CoNi3Cu8 [Pm-3m]; PBE; calculated density: 7.402 g/cc; mean NN distance: 2.381 Å; a-axis lattice constant: 5.504 Å; mean bond length between the Cu site and its 4 nearest neighbours: 2.383 Å
cubic Rb2Te; PBEsol; calculated density: 3.299 g/cc; mean NN distance: 3.654 Å; a-axis lattice constant: 8.439 Å; mean bond length between the Te site and its 8 nearest neighbours: 3.654 Å; vs experiment: a = 8.49 Å (powder); Rb2Te (phase not stated): density 3.62 g/cm³ (pycnometric)
MnFeCo3Pd3 [P4mm]; PBE; calculated density: 9.551 g/cc; mean NN distance: 2.525 Å; a-axis lattice constant: 3.846 Å; lattice constant c: 7.133 Å; mean bond length between the Pd site and its 12 nearest neighbours: 2.723 Å
Sr3SiS [P3m1]; r2SCAN; calculated density: 3.060 g/cc; mean NN distance: 3.044 Å; a-axis lattice constant: 4.898 Å; lattice constant c: 8.435 Å; mean bond length between the Sr site and its 10 nearest neighbours: 3.556 Å